First-principles data

Be2SnGeP2As2 in C2
functional: HSE06
calculated band gap: 1.3 eV

CaVNiAs2 in I-4m2, on the lattice of SrVNiAs2
functional: N12
calculated band gap: 0.0 eV

ZnPdSr2N in P4/mmm, no. 123
functional: HSE06
calculated band gap: 0.0 eV

CdCu2SiSTe2Se in Cm, no. 8
functional: DD-r2SCANH
calculated band gap: 1.3 eV

Heusler AlNi2Mn
functional: HSE06
calculated band gap: 0.0 eV

RhMo2Ti2 in I4/mmm, no. 139
functional: HSEsol
calculated band gap: 0.0 eV

Mn2C in Pnnm
functional: HSE06
remark: doubtful
calculated band gap: 0.0 eV

Al3Zr6CN2 in C2/m, no. 12
functional: AM05
calculated band gap: 0.0 eV

Ni2PdHfGe2 in P4mm, no. 99, +1% biaxial strain parallel to (001)
functional: HISS+SOC
calculated band gap: 0.0 eV

TlBr2I in C2/m
functional: TASK
calculated band gap: 2.3 eV

MnCo in Pm-3m, +3.6% biaxial strain in the (110) plane, other dimensions held
functional: HSE06
calculated band gap: 0.0 eV

ordered InAs0.5P0.5 in Cm, no. 8
functional: rMS-RPBEl
calculated band gap: 0.3 eV

Ni2ZrP2 in I4/mmm, no. 139
functional: HSE12s
calculated band gap: 0.0 eV

Ga4NAs2Sb in I-42m, at 1.5 GPa
functional: B1WC
calculated band gap: 1.3 eV

PtS in P42/mmc, no. 131, -1.5% [100] uniaxial strain, lateral dimensions fixed
functional: HSE06
calculated band gap: 1.6 eV
experiment: unstrained PtS (P42/mmc): optical gap = 0.8 eV (298 K)

ordered Sc0.5In0.25Ga0.25N in P3m1, no. 156, uniaxially strained by -0.8% along [0001]
functional: DD-r2SCANH
calculated band gap: 2.7 eV

Ag2InGaS4 in I-4
functional: RS-DDH+SOC
calculated band gap: 1.9 eV

PdSe2F in C2221, no. 20, uniaxially strained by +1% along [100]
functional: r2SCAN+rVV10
calculated band gap: 0.0 eV

Ca2HgNBi in P4/mmm, no. 123
functional: HSE06
calculated band gap: 0.0 eV

antiperovskite Sr3NSb in Pm-3m, no. 221, -1% biaxial strain parallel to (001)
functional: PBEsol
remark: doubtful: the gap is so narrow that the bands may be crossed or inverted
calculated band gap: 0.1 eV
experiment: unstrained Sr3NSb (Pm-3m): band gap = 1.15 eV (powder, diffuse reflectance)

GaHf2N in R3m, no. 160, P = 7.5 GPa
functional: SCAN
calculated band gap: 0.0 eV

AlGaCu2OSe3 in P1, no. 1
functional: evGW0@r2SCAN
calculated band gap: 0.9 eV

NbAlPbSrO6 in F-43m, no. 216
functional: WC
calculated band gap: 3.1 eV

zinc blende BeSe, -0.5% biaxial strain parallel to (001)
functional: r2SCAN+rVV10
calculated band gap: 3.0 eV
experiment: unstrained BeSe (F-43m): band gap = 4.0 eV

ordered MgSe0.5Te0.5 in R3m, no. 160, -3.6% biaxial strain parallel to (0001)
functional: PBEsol
calculated band gap: 1.5 eV

AlNiGe in F-43m, no. 216, uniaxially strained by +1.6% along [110]
functional: r2SCAN+SOC
calculated band gap: 0.0 eV

ordered In0.4Ga0.2Al0.4N in R3m, no. 160, uniaxially strained by +2% along [1-100]
functional: DD-r2SCANH
calculated band gap: 2.3 eV

SrCa2S3 in P-3m1
functional: HSE06
calculated band gap: 3.4 eV

Zn2PbRb2S4 in C2/m, no. 12
functional: RS-DDH
calculated band gap: 2.7 eV

LaCuP2 in I-4m2
functional: PBEsol+SOC
calculated band gap: 0.0 eV

FrK4Br5 in Immm, +3.6% uniaxial strain along [010], other dimensions held
functional: PBEsol
calculated band gap: 4.0 eV

ZnAg2O2 in Ibam, no. 72
functional: DD-RSH-CAM
calculated band gap: 2.4 eV